First-principles data

| crystal | symmetry | case | method | volume [Å3/atom] | measured |
|---|---|---|---|---|---|
| TaO2F | Imma | - | HISS | 15.0 | - |
| cadmium mercury zinc sulfide (CdHgZnS3) | Imm2 | - | PET-OMAD-S (machine-learned potential) | 22.9 | - |
| intermetallic TaRu5Al4 | P4/mmm | - | WC | 13.8 | - |
| Bi2Cl2I3Br | P1 | - | rVV10 | 38.7 | - |
| intermetallic RhCo3Al4 | P4/mmm | - | DFT-PBEsol | 11.7 | - |
| intermetallic Ti3W | Immm | - | AM05 | 16.2 | - |
| intermetallic TaPt8 | I4/mmm | uniaxial strain ε = +1.6% along [100] | HSE12 | 15.3 | - |
| CsSbTe2 | R3m | - | DFT-r2SCAN | 39.9 | - |
| InGa3P3Sb | Pm | - | SCAN0 | 23.2 | - |
| Ba2Sr2Cu | P4/mmm | - | DFT-PBEsol | 46.9 | - |
| K2Ag2Cd2Se3S | P1 | - | optB88-vdW | 27.4 | - |
| cinnabar-type HgSe | P3_221 | -1.5% isotropic strain within the (11-20) plane | rVV10 | 27.1 | unstrained HgSe (F-43m): volume 28.15 Å³/atom (diffraction) |